{"compound": "Fe2P", "space_group": "I4/mcm", "method": "WC", "computed band gap [eV]": 0.0, "lab value": "Fe2P (P-62m): band gap = 0 eV (metallic, no gap)"}
{"compound": "MnAlSn", "space_group": "Pnma", "method": "HSE06", "computed band gap [eV]": 1.8}
{"compound": "CaTiNi2", "space_group": "P4/mmm", "method": "HSE12", "computed band gap [eV]": 0.0}
{"compound": "KNbSe2", "space_group": "P63/mmc", "method": "DD-r²SCANH", "computed band gap [eV]": 1.2}
{"compound": "Ca4AsSbO", "space_group": "I4mm", "system": "+1.6% biaxial strain in the (100) plane", "method": "HSE06", "computed band gap [eV]": 1.8}
{"compound": "NiGa2Se4", "space_group": "I-42m", "method": "PBEsol+DMFT", "computed band gap [eV]": 0.0}
{"compound": "RbBaSrTlI6", "space_group": "R3", "method": "r²SCAN", "computed band gap [eV]": 4.3}
{"compound": "Ba2MnTeO6", "space_group": "Fm-3m", "system": "+1.5% biaxial strain in the (001) plane, other dimensions held", "method": "HSE06", "remark": "not the ground state", "computed band gap [eV]": 2.2}
{"compound": "Cd2ZnS2Te", "space_group": "I-4m2", "method": "HSE06", "computed band gap [eV]": 1.4}
{"compound": "Ga5AlSb5As", "space_group": "P3m1", "method": "HSE06", "computed band gap [eV]": 0.5}
{"compound": "Sr2CdTeO6", "space_group": "Fm-3m", "system": "on the lattice of Ba2CdTeO6", "method": "HSE06", "computed band gap [eV]": 2.8, "lab value": "unstrained Sr2CdTeO6 (P21/c): band gap = 3.8 eV (powder, diffuse reflectance)"}
{"compound": "RbAuC2", "space_group": "P4/mmm", "method": "HSE06", "computed band gap [eV]": 2.9}